Simulation summary

Formula & Symmetry & Case & experiment & Theory & Remark & Result \\
\hline
CaBi2Ta2O9 & Cmc21 & - & - & HSE06 & - & largest eigenvalue of the κ$_l$ tensor at 300 K (HSE06 + BTE) 2.01 W/(m K) \\
orthorhombic NbI$_2$Cl$_2$ & Immm & temperature: 300 & - & HSE06+D3 & - & largest eigenvalue of the κ$_l$ tensor at 300 K (HSE06 + BTE) 4.37 W/(m K); directionally averaged lattice thermal conductivity κ$_L$ of the isotopically pure crystal at 300 K from the HSE06 phonon BTE 2.21 W/(m K); relative contribution of four-phonon processes to the scattering of heat-carrying modes at 300 K, from the Boltzmann transport equation with HSE06 17.9 %; phonon MFP at 50% of cumulative κ$_L$ at 300 K from the HSE06 Boltzmann transport equation 27.1 nm; BTE-calculated a-axis lattice thermal conductivity κ$_L$ at T = 300 K at the HSE06 level 4.37 W/(m K); b-axis lattice thermal conductivity at 300 K (HSE06, phonon BTE) 1.20 W/(m K) \\
tetragonal AgIn$_3$Sb$_2$Te$_2$ & P$\bar{4}$m2 & temperature: 300 & - & HSE06 & k-mesh untested & largest eigenvalue of the κ$_l$ tensor at 300 K (HSE06 + BTE) 3.98 W/(m K); directionally averaged lattice thermal conductivity κ$_L$ of the isotopically pure crystal at 300 K from the HSE06 phonon BTE 3.45 W/(m K); BTE-calculated a-axis lattice thermal conductivity κ$_L$ at T = 300 K at the HSE06 level 3.98 W/(m K); b-axis lattice thermal conductivity at 300 K (HSE06, phonon BTE) 3.98 W/(m K); c-axis lattice thermal conductivity at 300 K from the Boltzmann transport equation with HSE06 2.35 W/(m K) \\
spinel ZnGa2O4 & Fd-3m & - & - & HSE06 & - & largest eigenvalue of the κ$_l$ tensor at 300 K (HSE06 + BTE) 23.34 W/(m K) \\
orthorhombic zinc germanate & Imma & - & - & HSE06 & - & largest eigenvalue of the κ$_l$ tensor at 300 K (HSE06 + BTE) 13.91 W/(m K) \\
orthorhombic Cd$_2$ZnS$_3$ & Imm2 & - & - & HSE06 & - & largest eigenvalue of the κ$_l$ tensor at 300 K (HSE06 + BTE) 12.84 W/(m K) \\
Li2SnSe3 & Cc & - & - & HSE06 & - & largest eigenvalue of the κ$_l$ tensor at 300 K (HSE06 + BTE) 4.06 W/(m K); HSE06 isotope effect P = κ$_{pure}$/κ$_{nat}$ − 1 on the lattice thermal conductivity at 300 K 2.1 % \\
ferroelectric lithium tantalate & R3c & temperature: 300 & thermal conductivity 4.4 W/(m K) (trigonal) & HSE06 & - & largest eigenvalue of the κ$_l$ tensor at 300 K (HSE06 + BTE) 7.28 W/(m K); directionally averaged lattice thermal conductivity κ$_L$ of the isotopically pure crystal at 300 K from the HSE06 phonon BTE 5.98 W/(m K); relative contribution of four-phonon processes to the scattering of heat-carrying modes at 300 K, from the Boltzmann transport equation with HSE06 7.5 %; phonon MFP at 50% of cumulative κ$_L$ at 300 K from the HSE06 Boltzmann transport equation 17.3 nm; BTE-calculated a-axis lattice thermal conductivity κ$_L$ at T = 300 K at the HSE06 level 5.31 W/(m K); b-axis lattice thermal conductivity at 300 K (HSE06, phonon BTE) 5.31 W/(m K) \\
chalcopyrite CuGaTe2 & I-42d & temperature: 300 & thermal conductivity 5.5 W/(m K) (polycrystal, 97% dense, 300 K, absolute steady-state method) & HSE06 & - & largest eigenvalue of the κ$_l$ tensor at 300 K (HSE06 + BTE) 10.20 W/(m K); directionally averaged lattice thermal conductivity κ$_L$ of the isotopically pure crystal at 300 K from the HSE06 phonon BTE 10.07 W/(m K); relative contribution of four-phonon processes to the scattering of heat-carrying modes at 300 K, from the Boltzmann transport equation with HSE06 15.4 %; phonon MFP at 50% of cumulative κ$_L$ at 300 K from the HSE06 Boltzmann transport equation 158.7 nm; BTE-calculated a-axis lattice thermal conductivity κ$_L$ at T = 300 K at the HSE06 level 9.74 W/(m K); b-axis lattice thermal conductivity at 300 K (HSE06, phonon BTE) 9.74 W/(m K) \\
chalcopyrite AgGaSe2 & I-42d & temperature: 300 & thermal conductivity 1.1 W/(m K) (single crystal, in the basal plane) & HSE06 & - & largest eigenvalue of the κ$_l$ tensor at 300 K (HSE06 + BTE) 1.25 W/(m K); directionally averaged lattice thermal conductivity κ$_L$ of the isotopically pure crystal at 300 K from the HSE06 phonon BTE 1.23 W/(m K); relative contribution of four-phonon processes to the scattering of heat-carrying modes at 300 K, from the Boltzmann transport equation with HSE06 25.9 %; phonon MFP at 50% of cumulative κ$_L$ at 300 K from the HSE06 Boltzmann transport equation 34.2 nm; BTE-calculated a-axis lattice thermal conductivity κ$_L$ at T = 300 K at the HSE06 level 1.25 W/(m K); b-axis lattice thermal conductivity at 300 K (HSE06, phonon BTE) 1.25 W/(m K) \\
pseudobrookite-type magnesium dititanate & - & - & - & HSE06 & - & largest eigenvalue of the κ$_l$ tensor at 300 K (HSE06 + BTE) 10.81 W/(m K) \\
perovskite gadolinium manganite & - & temperature: 300 & - & HSE06 & without scattering by spins & largest eigenvalue of the κ$_l$ tensor at 300 K (HSE06 + BTE) 6.89 W/(m K); directionally averaged lattice thermal conductivity κ$_L$ of the isotopically pure crystal at 300 K from the HSE06 phonon BTE 5.47 W/(m K); BTE-calculated a-axis lattice thermal conductivity κ$_L$ at T = 300 K at the HSE06 level 4.36 W/(m K); b-axis lattice thermal conductivity at 300 K (HSE06, phonon BTE) 6.89 W/(m K); c-axis lattice thermal conductivity at 300 K from the Boltzmann transport equation with HSE06 5.03 W/(m K) \\
Ruddlesden–Popper Sr$_3$Ti$_2$O$_7$ & - & temperature: 300 & - & HSE06 & - & largest eigenvalue of the κ$_l$ tensor at 300 K (HSE06 + BTE) 5.35 W/(m K); directionally averaged lattice thermal conductivity κ$_L$ of the isotopically pure crystal at 300 K from the HSE06 phonon BTE 4.45 W/(m K); relative contribution of four-phonon processes to the scattering of heat-carrying modes at 300 K, from the Boltzmann transport equation with HSE06 15.9 %; phonon MFP at 50% of cumulative κ$_L$ at 300 K from the HSE06 Boltzmann transport equation 2.8 nm; BTE-calculated a-axis lattice thermal conductivity κ$_L$ at T = 300 K at the HSE06 level 5.35 W/(m K); b-axis lattice thermal conductivity at 300 K (HSE06, phonon BTE) 5.35 W/(m K) \\
monoclinic zirconium trisulfide & P2$_1$/m & temperature: 300 & - & HSE06+D3 & - & largest eigenvalue of the κ$_l$ tensor at 300 K (HSE06 + BTE) 23.52 W/(m K); directionally averaged lattice thermal conductivity κ$_L$ of the isotopically pure crystal at 300 K from the HSE06 phonon BTE 13.46 W/(m K); relative contribution of four-phonon processes to the scattering of heat-carrying modes at 300 K, from the Boltzmann transport equation with HSE06 11.0 %; phonon MFP at 50% of cumulative κ$_L$ at 300 K from the HSE06 Boltzmann transport equation 56.7 nm; BTE-calculated a-axis lattice thermal conductivity κ$_L$ at T = 300 K at the HSE06 level 13.72 W/(m K); b-axis lattice thermal conductivity at 300 K (HSE06, phonon BTE) 23.52 W/(m K) \\
trigonal AlGeO$_3$ & P$\bar{3}$1m & - & - & HSE06 & - & largest eigenvalue of the κ$_l$ tensor at 300 K (HSE06 + BTE) 50.54 W/(m K) \\
orthorhombic MgSiN2 & Pna21 & temperature: 300, grain: 1000 & thermal conductivity 23 W/(m K) (ceramic, 300 K) & HSE06 & - & largest eigenvalue of the κ$_l$ tensor at 300 K (HSE06 + BTE) 61.18 W/(m K); directionally averaged lattice thermal conductivity κ$_L$ of the isotopically pure crystal at 300 K from the HSE06 phonon BTE 61.18 W/(m K); relative contribution of four-phonon processes to the scattering of heat-carrying modes at 300 K, from the Boltzmann transport equation with HSE06 2.2 %; phonon MFP at 50% of cumulative κ$_L$ at 300 K from the HSE06 Boltzmann transport equation 217.0 nm; BTE-calculated a-axis lattice thermal conductivity κ$_L$ at T = 300 K at the HSE06 level 53.50 W/(m K); b-axis lattice thermal conductivity at 300 K (HSE06, phonon BTE) 61.18 W/(m K) \\
LaAuO2 & R-3m & - & - & HSE06 & - & largest eigenvalue of the κ$_l$ tensor at 300 K (HSE06 + BTE) 11.58 W/(m K) \\
rhombohedral molybdenum(III) oxide & R$\bar{3}$c & temperature: 300 & - & HSE06 & without scattering by spins, k-mesh untested & largest eigenvalue of the κ$_l$ tensor at 300 K (HSE06 + BTE) 14.52 W/(m K); directionally averaged lattice thermal conductivity κ$_L$ of the isotopically pure crystal at 300 K from the HSE06 phonon BTE 7.87 W/(m K); BTE-calculated a-axis lattice thermal conductivity κ$_L$ at T = 300 K at the HSE06 level 4.28 W/(m K); b-axis lattice thermal conductivity at 300 K (HSE06, phonon BTE) 4.28 W/(m K); c-axis lattice thermal conductivity at 300 K from the Boltzmann transport equation with HSE06 14.52 W/(m K) \\
cubic ordered Cd$_{0.25}$Zn$_{0.75}$Se & P$\bar{4}$3m & - & - & HSE06 & - & largest eigenvalue of the κ$_l$ tensor at 300 K (HSE06 + BTE) 8.83 W/(m K) \\
tetragonal Mg$_2$SnSiN$_4$ & I$\bar{4}$2m & temperature: 300 & - & HSE06 & - & largest eigenvalue of the κ$_l$ tensor at 300 K (HSE06 + BTE) 54.52 W/(m K); directionally averaged lattice thermal conductivity κ$_L$ of the isotopically pure crystal at 300 K from the HSE06 phonon BTE 56.52 W/(m K); relative contribution of four-phonon processes to the scattering of heat-carrying modes at 300 K, from the Boltzmann transport equation with HSE06 1.5 %; phonon MFP at 50% of cumulative κ$_L$ at 300 K from the HSE06 Boltzmann transport equation 208.3 nm; BTE-calculated a-axis lattice thermal conductivity κ$_L$ at T = 300 K at the HSE06 level 54.52 W/(m K); b-axis lattice thermal conductivity at 300 K (HSE06, phonon BTE) 54.52 W/(m K) \\
cubic lanthanum stannate & Fd$\bar{3}$m & temperature: 300 & - & HSE06 & - & largest eigenvalue of the κ$_l$ tensor at 300 K (HSE06 + BTE) 6.45 W/(m K); directionally averaged lattice thermal conductivity κ$_L$ of the isotopically pure crystal at 300 K from the HSE06 phonon BTE 6.49 W/(m K); relative contribution of four-phonon processes to the scattering of heat-carrying modes at 300 K, from the Boltzmann transport equation with HSE06 7.0 %; phonon MFP at 50% of cumulative κ$_L$ at 300 K from the HSE06 Boltzmann transport equation 115.5 nm; BTE-calculated a-axis lattice thermal conductivity κ$_L$ at T = 300 K at the HSE06 level 6.45 W/(m K); b-axis lattice thermal conductivity at 300 K (HSE06, phonon BTE) 6.45 W/(m K) \\
rhombohedral Mn$_2$CrSbO$_6$ & R3 & temperature: 300 & - & HSE06 & without scattering by spins & largest eigenvalue of the κ$_l$ tensor at 300 K (HSE06 + BTE) 10.06 W/(m K); directionally averaged lattice thermal conductivity κ$_L$ of the isotopically pure crystal at 300 K from the HSE06 phonon BTE 8.86 W/(m K); BTE-calculated a-axis lattice thermal conductivity κ$_L$ at T = 300 K at the HSE06 level 10.06 W/(m K); b-axis lattice thermal conductivity at 300 K (HSE06, phonon BTE) 10.06 W/(m K); c-axis lattice thermal conductivity at 300 K from the Boltzmann transport equation with HSE06 6.42 W/(m K) \\
orthorhombic titanium orthosilicate & Cmmm & - & - & HSE06 & - & largest eigenvalue of the κ$_l$ tensor at 300 K (HSE06 + BTE) 35.65 W/(m K) \\
Na3OBr & Pm-3m & temperature: 300 & - & HSE06 & - & largest eigenvalue of the κ$_l$ tensor at 300 K (HSE06 + BTE) 1.99 W/(m K); directionally averaged lattice thermal conductivity κ$_L$ of the isotopically pure crystal at 300 K from the HSE06 phonon BTE 1.99 W/(m K); relative contribution of four-phonon processes to the scattering of heat-carrying modes at 300 K, from the Boltzmann transport equation with HSE06 29.8 %; phonon MFP at 50% of cumulative κ$_L$ at 300 K from the HSE06 Boltzmann transport equation 2.6 nm; BTE-calculated a-axis lattice thermal conductivity κ$_L$ at T = 300 K at the HSE06 level 1.99 W/(m K); b-axis lattice thermal conductivity at 300 K (HSE06, phonon BTE) 1.99 W/(m K) \\